First-principles data

We ran PBE+U on Ag6MnNi2O6 (C2/c) and found that its maximum site-projected spin moment is 4.560 μ_B.
We ran SCAN on alpha-MnTe (P63/mmc) (+0.8% biaxial strain in the (0001) plane) and found that its maximum site-projected spin moment is 4.145 μ_B. Experimentally, unstrained MnTe (NiAs type, P63/mmc) has an ordered moment of 5 μB (for Mn).
When MnBr2 (C2/m) (-0.8% biaxial strain in the (001) plane) is calculated with LDA+U, the maximum site-projected spin moment is 4.557 μ_B. As measured, unstrained MnBr2 (CdI2 type, P-3m1) has an ordered moment of 5 μB (for Mn).
We ran PBE on MnZnO2 (P3m1) (spins alternating (10-10) planes) and found that its maximum site-projected spin moment is 4.078 μ_B.
We ran PBEsol on Ti4Cr4CN7 (Amm2) (remark: doubtful) and found that its maximum site-projected spin moment is 2.215 μ_B.
When Cs₂K₂Mn₃O₅ (P-1, no. 2) is calculated with r²SCAN, the maximum site-projected spin moment is 4.390 μ_B.
We ran PBE+U on BiFeO2F2 (C2/c) and found that its maximum site-projected spin moment is 4.350 μ_B.
We ran LDA on Mn₂Au₃Ni₃ (P-4m2, no. 115) and found that its maximum site-projected spin moment is 3.625 μ_B.
We ran SCAN on La₂ScFeO₆ (P4/mmm, no. 123) (remark: doubtful) and found that its maximum site-projected spin moment is 4.002 μ_B.
We ran HSEsol on a sheet of MnPS3 (on the lattice of MnPSe3) and found that its maximum site-projected spin moment is 4.448 μ_B.
We ran PBE on NaMnF4 (P21/c) (spins alternating (001) planes) and found that its maximum site-projected spin moment is 3.586 μ_B and its energy relative to the FM-initialized state is 6.49 meV per Mn atom. Experiment gives NaMnF4 (P21/c) an ordered moment of 3.52 μB (for Mn, at a low temperature, by neutron diffraction, on a powder).
When H2MnO2 (C2/m) is calculated with rev-vdW-DF2, the maximum site-projected spin moment is 4.467 μ_B. When H2MnO2 (trigonal, P-3m1) is measured, the ordered moment is 4.9 μB (for Mn, 4.2 K).
When SrCr₂B₂O₇ (C2, no. 5) is calculated with PBE+U, the maximum site-projected spin moment is 2.850 μ_B.
We ran r²SCAN on Li₂MnN₂ (P-3m1, no. 164) (uniaxial strain ∥ [1-100]: +1.5%) and found that its maximum site-projected spin moment is 2.695 μ_B, its E_strained − E_unstrained is 1.851 meV/atom and its axial stress under uniaxial loading (tensile positive) is 4.740 GPa.
We ran PBE on EuAgAs (P63/mmc) and found that its maximum site-projected spin moment is 6.763 μ_B.
We ran PBE+U on Gd3CuGeS7 (P63) and found that its maximum site-projected spin moment is 6.860 μ_B.
When HCrO₂ (Pmn2₁, no. 31) is calculated with LDA (remark: not the ground state), the maximum site-projected spin moment is 2.816 μ_B and the energy relative to the Cmcm phase is -33.23 meV/atom.
We ran PBE+U on NiMn₆SnO₁₂ (Cm, no. 8) and found that its maximum site-projected spin moment is 4.000 μ_B.
We ran PBE on FeTaO4 (P21/c) (+2.4% uniaxial strain along [100], other dimensions held) and found that its maximum site-projected spin moment is 3.858 μ_B, its E_strained − E_unstrained is 4.783 meV/atom and its axial stress under uniaxial loading (tensile positive) is 5.905 GPa. Measurements on unstrained FeTaO4 (P42/mnm) find an ordered moment of 2.96 μB (for Fe, 77 K).
We ran PBE on Nd2O3 (P-3m1) (+1.5% biaxial strain in the (0001) plane) and found that its maximum site-projected spin moment is 2.983 μ_B. As measured, unstrained Nd2O3 (trigonal A-type, P-3m1) has an ordered moment of 1.87 μB (ceramic, for Nd, 0.28 K, neutron powder diffraction).
When LiCoAlF6 (P-31c) is calculated with PBE+U, the maximum site-projected spin moment is 2.820 μ_B.
When LaCo2F8 (I-42m) is calculated with r²SCAN, the maximum site-projected spin moment is 3.050 μ_B.
We ran r²SCAN on Ca2LaRuO6 (R-3) (on the lattice of Sr2LaRuO6) and found that its maximum site-projected spin moment is 2.123 μ_B.
When Cu2P2O7 (C2) (on the lattice of Cu2V2O7) is calculated with PBE, the maximum site-projected spin moment is 0.579 μ_B.